Task: estimate the PBE+U result for CrMnO₄ (Cmcm).
Answer: calculated E_gap 1.16 eV

Task: estimate the PBEsol result for Cd3SnAs2Te2 (Pmc21).
Answer: calculated E_gap 0.00 eV

Task: estimate the DD-r2SCANH with spin-orbit coupling result for rhombohedral LaAlO3 (R-3c).
Answer: calculated E_gap 6.24 eV
In the lab, it shows a band gap of 5.6 eV (single crystal, optical measurement).

Q: What does HSE06 give for La₂MoO₆ (I4̄2m)?
A: The calculated E_gap is 5.00 eV.
In experiments on it, the band gap is 3.65 eV (powder, absorption edge from reflection spectrum).

Q: What does GW (G0W0 from r2SCAN) give for K₂O₇S₂ (C2/c)?
A: The calculated E_gap is 9.53 eV.

Task: estimate the r2SCAN result for FeO₄Ta (C2/m).
Answer: calculated E_gap 2.02 eV

Task: estimate the evGW0 result for BrIrTe (P6₃mc).
Answer: calculated E_gap 1.97 eV

Q: What does r2SCAN+rVV10 give for Br₂OV (Imm2)?
A: The calculated E_gap is 1.46 eV.